Simulation summary

Within r2SCAN, Nb3GaN (Cmcm) is found to have a mean atomic volume of 14.5 Å³/atom. MgCr2O4 (Fd-3m) was studied in r²SCAN+U, where its K0 equals 187 GPa. When it is measured, the bulk modulus is 189 GPa (spinel). hexagonal yttrium phosphate was studied in HSE06, where its calculated bandgap equals 7.26 eV. Experimentally, YPO4 (I41/amd) has an optical gap of 8.55 eV (powder, 7 K, exciton peak in VUV luminescence excitation spectrum). Within HSE06, ScAs3S6 (R-3) is found to have a NMOS DIBL of 112 mV/V, a longitudinal electron mobility μn in the channel of 15.9 cm2/V·s, a polar optical phonon scattering rate of channel electrons of 165.9 per ps and an n-FET subthreshold swing of 77 mV per decade.